DFT results

We ran PBEsol on hcp Fe [P63/mmc, No. 194] (remark: doubtful) and found that its D(E) averaged from about 0.4 eV below to about 0.4 eV above EF is 1.246 states/eV per atom.
When a Si5C3Ge2(100) slab [C2, No. 5] (11.4 Å film) is calculated with PBEsol, the ionization potential is 4.58 eV.
We ran SevenNet-0+D3(BJ) (machine-learned potential) on a chlorine-on-oxygen substitution (Cl_O) (next to 3 Mg and 2 Zn) in ordered Mg0.5Zn0.5O [P-6m2, No. 187] (1 in 16) and found that its substitution energy E_sub is 3.63 eV.
When In2Ga2AlP5 [Cm] is calculated with PET-OMAD-S (machine-learned potential), the average volume per atom is 22.1 A^3/atom.
When an ordered W0.5Mo0.5(100) slab [Cmmm, No. 65] (7.9 Å film) is calculated with PBEsol, the D(E) averaged from about 0.2 eV below to about 0.2 eV above EF is 1.308 states/eV per atom.
When a sheet of GeBiSbTe4 [R3m, No. 160] (2 layers) is calculated with HSE06@PBE, the calculated bandgap is 0.78 eV. Measurements on bulk GeBiSbTe4 (trigonal, R-3m) find a band gap of 0.2 eV.
We ran r²SCAN on In2AlAsSb2 [P3m1] (remark: doubtful) and found that its D(E) averaged from about 0.4 eV below to about 0.4 eV above EF is 0.037 states/eV per atom.
When an ordered NiGe0.5Si0.5(010) slab [Pmc21, No. 26] (11.5 Å film) is calculated with PBEsol (remark: doubtful: it includes the strain energy of another functional's geometry), the surface energy per unit area is 2.20 J/m^2.
When the (100) surface of epsilon-Ag3Sn [Pmmn] (12.2 Å film) is calculated with PBE+D3 (remark: doubtful: it includes the strain energy of another functional's geometry), the surface energy per unit area is 1.03 J/m^2.
We ran PBE on a RbO3Cl(11-20) slab [R3m, No. 160] (12.1 Å film) and found that its E_vac − E_CBM is 1.11 eV.
We ran PBE on SnCO4 [I-4, No. 82] and found that its formation enthalpy is -1.20 eV atom⁻¹.
We ran r²SCAN on the (110) surface of AlSb [F-43m] (11.0 Å film) and found that its calculated lowest direct bandgap is 1.453 eV. Measurements on bulk AlSb (F-43m) find a smallest direct gap of 2.22 eV.
We ran PBEsol on ZnSc2S4 [Fd-3m, No. 227] and found that its directionally averaged hole effective mass (harmonic mean) is 0.392 m_0.
When D019 MoCo3 is calculated with PBE, the formation enthalpy is -0.06 eV atom⁻¹. When MoCo3 (P63/mmc) is measured, the formation enthalpy is -21.2 kJ/mol, or -0.05493 eV/atom (298 K, solid-electrolyte emf data).
When a sheet of ZrS2 [P-3m1, No. 164] (3 layers) is calculated with r²SCAN, the ionization potential is 6.70 eV. Experimentally, ZrS2 (P-3m1) has an ionisation energy of 6.9 eV (single crystal, (001) face, photoemission threshold).
When a TiTaSi4(100) slab [C2/m, No. 12] (13.6 Å film) is calculated with PBEsol, the D(E) averaged from about 0.2 eV below to about 0.2 eV above EF is 0.575 states/eV per atom.
We ran PBE on a TiSiC2(11-20) slab [R3m, No. 160] (7.9 Å film) and found that its calculated bandgap is 0.67 eV.
We ran vdW-DF on zinc-blende SiC and found that its calculated lowest direct bandgap is 4.811 eV. As measured, it has a smallest direct gap of 6.0 eV (cubic, 300 K).
We ran PBEsol on an InScZnO4(11-20) slab [R3m, No. 160] (3.4 Å film) and found that its ionization potential is 6.03 eV.
When a neutral nitrogen vacancy (V_N) (site 4 of 8) in ordered Sn0.5Si2.5N4 [Pm, No. 6] (28-atom cell) is calculated with PBEsol (remark: doubtful), the total magnetization of the cell is 0.498 Bohr magnetons and the largest local spin magnetic moment μ_spin is 0.061 Bohr magnetons.
We ran PBEsol on Sc2YInO6 [R3] and found that its Hill shear modulus is 68.49 GPa, its E_VRH is 180.9 GPa, its maximum zone-centre phonon frequency ω_max of the modelled cell is 608.3 cm⁻¹, its E_mix (ref. ScInO3 and ScYO3, both R32) is -2.714 meV/atom, its Poisson's ratio (Voigt–Reuss–Hill average) is 0.321 and its vL (polycrystal) is 7.070 km/s.
We ran PBE on a bismuth-on-zirconium substitution (Bi_Zr) in ZrSiC2 [P63mc, No. 186] (1 in 8) and found that its unit cell dimension a is 3.362 Å, its unit-cell edge length c is 11.17 Å, its mean distance between the dopant and its 4 nearest neighbours is 2.273 Å and its atomic volume change ΔΩ/Ω0 is 1.251 %.
When a LiP5(100) slab [Pna21, No. 33] (5.2 Å film) is calculated with LDA, the E_vac − E_CBM is 4.14 eV.
When a neutral hydrogen vacancy (V_H) in MgH4O2Cl2 [C2/m, No. 12] (36-atom cell) is calculated with PBE, the total magnetization of the cell is 1 Bohr magnetons and the largest local spin magnetic moment μ_spin is 0.554 Bohr magnetons.